Simulation summary

## ZrAl₂BaO₆ (R32)
LDA results
volume per atom: 10.6 Å3/atom

## FeMo₂B₂ (P4/mbm), uniaxial strain ε = +1% along [100]
SevenNet-0 (machine-learned potential) results
volume per atom: 10.6 Å3/atom
observed: unstrained FeMo2B2 (P4/mbm): volume = 10.60 Å³/atom (diffraction)

## Cu (Fm-3m)
optB86b-vdW results
volume per atom: 11.7 Å3/atom
observed: volume = 11.58 Å³/atom (diffraction)

## Co₉LaGe₄ (I4/mcm)
PBE results
volume per atom: 13.2 Å3/atom

## Si7C3Ge4 (Imm2), at 5 GPa
PET-OMAD-S (machine-learned potential) results
volume per atom: 15.2 Å3/atom

## InHgPt (P3m1), P3m1-ordered, unlike-pair fraction 67%
PET-MAD-S 1.6 (machine-learned potential) results
volume per atom: 22.3 Å3/atom

## FeAs (P6₃/mmc)
r2SCAN results
remark: not the ground state; doubtful
volume per atom: 15.3 Å3/atom
observed: FeAs (Pnma): volume = 13.82 Å³/atom (diffraction)

## ScAlN2 (P3m1)
PBEsol results
volume per atom: 12.3 Å3/atom

## SnCd₃HgPd₃ (Pm), +2% (100) biaxial strain
SevenNet-l3i5 (machine-learned potential) results
volume per atom: 19.4 Å3/atom

## GaN (P6̄m2)
r2SCAN results
volume per atom: 10.0 Å3/atom
observed: GaN (P63mc): volume = 11.52 Å³/atom (diffraction)

## TaCo2Al (P4/mmm), spins alternating (110) planes
PBEsol results
volume per atom: 12.7 Å3/atom

## AlRu₃W₃Si₂ (P6̄2m), 8 GPa
PBE results
volume per atom: 14.1 Å3/atom

## NiMn₂Fe₂ (I4mm)
PET-OMat-S (machine-learned potential) results
remark: not the ground state
volume per atom: 11.5 Å3/atom

## NiCo₇Fe₂ (P3m1), +4.5% (0001) biaxial strain
SevenNet-l3i5 (machine-learned potential) results
volume per atom: 11.1 Å3/atom

## ordered TaWSe₂.₅Te₁.₅ (P3m1), +1.5% (0001) biaxial strain
rev-vdW-DF2 results
volume per atom: 23.6 Å3/atom

## AlB7N8 (Pmm2), at 1 GPa
GFN1-xTB (tight binding) results
volume per atom: 9.8 Å3/atom

## wurtzite AlAs
LDA results
volume per atom: 22.3 Å3/atom
observed: AlAs (F-43m): volume = 22.67 Å³/atom (diffraction)

## GaSb
r2SCAN results
volume per atom: 28.9 Å3/atom

## LiH₂OCl (Cmcm), -0.75% (100) biaxial strain
PET-OMat-S (machine-learned potential) results
volume per atom: 11.2 Å3/atom
observed: unstrained LiH2OCl (Cmcm): volume = 11.10 Å³/atom (diffraction)

## TiHf₂S₆ (C2/m), +2% (001) biaxial strain
r²SCAN+D3(BJ) results
volume per atom: 21.8 Å3/atom

## BeLiP (P4/nmm)
PET-OMAD-S (machine-learned potential) results
volume per atom: 12.8 Å3/atom
observed: volume = 13.15 Å³/atom (diffraction)

## Pt₃NiSi₄ (Pm), +1% (100) biaxial strain
PBE results
volume per atom: 14.8 Å3/atom

## SiO₂ (I4₁/amd)
MACE-MPA-0 (machine-learned potential) results
volume per atom: 8.9 Å3/atom
observed: SiO2 (P3221): volume = 12.56 Å³/atom (diffraction)

## ordered Cd₀.₂Zn₀.₈S₀.₈Te₀.₂ (R3m)
PET-OMat-S (machine-learned potential) results
volume per atom: 22.9 Å3/atom

## TaBiO₄ (I4₁/amd), uniaxial strain ε = -1% along [001]
PET-OMAD-S+D3(BJ) (machine-learned potential) results
volume per atom: 15.3 Å3/atom
observed: unstrained TaBiO4 (Pnna): volume = 13.72 Å³/atom (diffraction)

## InScO₃ (R3c)
PBEsol results
volume per atom: 12.2 Å3/atom

## ordered Hf₀.₅Zr₀.₅Si₀.₅Ge₀.₅ (Pm), +2% (001) biaxial strain
r2SCAN results
volume per atom: 18.2 Å3/atom

## ordered Ta₀.₅Nb₀.₅N (P6̄m2), +1% (112̄0) biaxial strain
PET-MAD-S 1.6 (machine-learned potential) results
volume per atom: 10.8 Å3/atom

## ordered Ba₀.₅Sr₀.₅Zr₀.₅Ti₀.₅O₃ (F4̄3m), +2% (001) biaxial strain
r2SCAN results
volume per atom: 13.8 Å3/atom

## Rb3Na2Br5 (I4/mmm), +1.5% biaxial strain in the (001) plane
r²SCAN+D3(BJ) results
volume per atom: 36.2 Å3/atom

## ordered NaMnAs₀.₅Sb₀.₅ (P4mm), -1.5% (001) biaxial strain
PBEsol results
volume per atom: 20.5 Å3/atom

## La3TiO6 (P3m1)
SevenNet-l3i5 (machine-learned potential) results
volume per atom: 14.9 Å3/atom